Simulation summary

Compound  Space group  System  Method  Remark  Result  measured
3R delafossite YCuO₂  -  W incorporated on the Cu sublattice (WCu), site fraction 1/13  HSE  doubtful  computed widest DOS gap near the Fermi level E_F 1.406 eV  undoped YCuO2 (phase not stated): optical gap = 3.5 eV
trigonal Sr₃Al₂MoO₉  P3̄m1  neutral Mo-on-Al antisite (MoAl), calculated in a cell of 45 atoms  HSE  -  computed widest DOS gap near the Fermi level E_F 1.731 eV; computed E_gap (HOMO-LUMO) 0.718 eV; total spin magnetic moment of the cell 3 Bohr magnetons; largest single-site spin moment (m_max) 0.740 Bohr magnetons  -
In₂TeS  -  Se incorporated on the S sublattice (SeS) in a sheet, site fraction 1/9  HSE  -  computed widest DOS gap near the Fermi level E_F 1.706 eV; computed E_gap (HOMO-LUMO) 1.706 eV  -
orthorhombic Mg₂SiO₄  Cmc2₁  C incorporated on the O sublattice (CO) (site 1 of 4), site fraction 1/24  HSE  -  computed widest DOS gap near the Fermi level E_F 3.182 eV; computed E_gap (HOMO-LUMO) 2.812 eV  undoped Mg2SiO4 (forsterite, Pnma): optical gap = 7.5 eV (single crystal, onset of absorption, possibly excitonic, band gap may be higher, optical transmission)
trigonal Sn₄Ge₂STe₅  P3m1  neutral Ge-on-Te antisite (GeTe) (site 1 of 5), calculated in a cell of 36 atoms  TASK  -  computed widest DOS gap near the Fermi level E_F 0.378 eV; computed E_gap (HOMO-LUMO) 0.000 eV  -
monoclinic Si₄CGe₃  C2  -  HSE  -  computed widest DOS gap near the Fermi level E_F 1.011 eV; computed E_gap (HOMO-LUMO) 1.011 eV  -
Mg6CdZnO8  C2/m  neutral O vacancy (site 3 of 4), 32-atom cell  LDA  -  computed widest DOS gap near the Fermi level E_F 1.812 eV; computed E_gap (HOMO-LUMO) 1.812 eV  -
orthorhombic Mg₃V₂O₈  Cmce  Na incorporated on the vanadium sublattice (Na_V), site fraction 1/4  HISS  doubtful  computed widest DOS gap near the Fermi level E_F 3.270 eV  undoped Mg3V2O8 (Cmce): optical gap = 3.85 eV (fundamental absorption boundary, optical absorption)
rhombohedral CaIn₂PbBr₆  R3  neutral Br vacancy (VBr) (site 1 of 2), calculated in a cell of 30 atoms  HSE  -  computed widest DOS gap near the Fermi level E_F 1.890 eV; computed E_gap (HOMO-LUMO) 1.163 eV; total spin magnetic moment of the cell 1 Bohr magnetons; largest single-site spin moment (m_max) 0.236 Bohr magnetons  -
monoclinic Mg₃Cd₃S₅Te  Cm  -  LDA  -  computed widest DOS gap near the Fermi level E_F 0.902 eV; computed E_gap (HOMO-LUMO) 0.902 eV  -
triclinic SnTiO₃  P1̄  Ga incorporated on the Sn sublattice (GaSn), site fraction 1/6  r²SCAN+rVV10  -  computed widest DOS gap near the Fermi level E_F 1.174 eV; computed E_gap (HOMO-LUMO) 1.174 eV  undoped SnTiO3 (R-3): band gap = 1.82 eV (powder, diffuse reflectance)
α-As2Te3  C2/m  Be substituting for As (6-fold site), 12.5% Be  HSE  -  computed widest DOS gap near the Fermi level E_F 0.681 eV; computed E_gap (HOMO-LUMO) 0.000 eV  undoped As2Te3 (monoclinic, C2/m): band gap = 1.0 eV (0 K)
monoclinic W₃MoSSe₇  Cm  neutral Mo-on-W antisite (MoW) (next to 6 Se), calculated in a cell of 24 atoms  HSE06+D3(BJ)  -  computed widest DOS gap near the Fermi level E_F 1.399 eV; computed E_gap (HOMO-LUMO) 1.399 eV  -
berndtite (SnS₂)  P3̄m1  Li incorporated on the Sn sublattice (LiSn), 11.1% Li doping  HSE  doubtful: the moment doesn't fit the electron count, so bands are partly filled on this k-mesh  computed widest DOS gap near the Fermi level E_F 1.326 eV; computed E_gap (HOMO-LUMO) 0.000 eV; total spin magnetic moment of the cell 0.753 Bohr magnetons; largest single-site spin moment (m_max) 0.112 Bohr magnetons  undoped SnS2 (CdI2 type, berndtite, P-3m1): band gap = 2.2 eV
BaSe3  Pc  neutral Se vacancy (site 1 of 3), 32-atom cell  PBE0  -  computed widest DOS gap near the Fermi level E_F 2.228 eV; computed E_gap (HOMO-LUMO) 2.228 eV  undoped BaSe3 (P-421m): band gap = 1.6 eV (powder, optical absorption edge)
orthorhombic MgY₂S₄  Cmc2₁  -  HSE  -  computed widest DOS gap near the Fermi level E_F 2.134 eV; computed E_gap (HOMO-LUMO) 2.134 eV  MgY2S4 (phase not stated): band gap = 2.38 eV (monoclinic)
spinel ZnGa₂O₄  Fd3̄m  Se incorporated on the Zn sublattice (SeZn), 25% Se doping  vdW-DF3-opt2  doubtful  computed widest DOS gap near the Fermi level E_F 0.843 eV  -
In3Ga5Se4S4  P1  As substituting for S (site 2 of 4), 1 in 8  PBE0  -  computed widest DOS gap near the Fermi level E_F 0.792 eV; computed E_gap (HOMO-LUMO) 0.000 eV  -
monoclinic GaAlBN₃  Cc  neutral Al vacancy (VAl), calculated in a cell of 36 atoms  r²SCAN  -  computed widest DOS gap near the Fermi level E_F 2.918 eV; computed E_gap (HOMO-LUMO) 0.131 eV  -
tetragonal WO₃  P4/nmm  Hf incorporated on the W sublattice (HfW), 12.5% Hf doping  HSE  doubtful: the cells may be in different spin or electronic states, so their differences needn't come from the stated change  computed widest DOS gap near the Fermi level E_F 2.216 eV  undoped WO3 (phase not stated): band gap = 2.7 eV (indirect, approximate)
orthorhombic MgV₂O₅  Cmcm  -  HSE  -  computed widest DOS gap near the Fermi level E_F 3.510 eV; computed E_gap (HOMO-LUMO) 3.510 eV; largest single-site spin moment (m_max) 0.775 Bohr magnetons  -
Na2TlInS4  P2/m  neutral Na vacancy (site 2 of 2), 32-atom cell  HSE  -  computed widest DOS gap near the Fermi level E_F 1.401 eV; computed E_gap (HOMO-LUMO) 0.000 eV; total spin magnetic moment of the cell 1 Bohr magnetons; largest single-site spin moment (m_max) 0.091 Bohr magnetons  -
monoclinic Ba₂Sn₃S₈  C2/m  -  rev-vdW-DF2  -  computed widest DOS gap near the Fermi level E_F 0.853 eV; computed E_gap (HOMO-LUMO) 0.853 eV  -
sillimanite (Al₂SiO₅)  -  Cu incorporated on the Al sublattice (CuAl) (6-fold site), site fraction 1/8  HSE  -  computed widest DOS gap near the Fermi level E_F 3.797 eV; computed E_gap (HOMO-LUMO) 2.525 eV; total spin magnetic moment of the cell 2 Bohr magnetons; largest single-site spin moment (m_max) 1.181 Bohr magnetons  undoped Al2SiO5 (Pnma): band gap = 9.1 eV (single crystal, XPS valence edge plus core-level electron energy loss onset)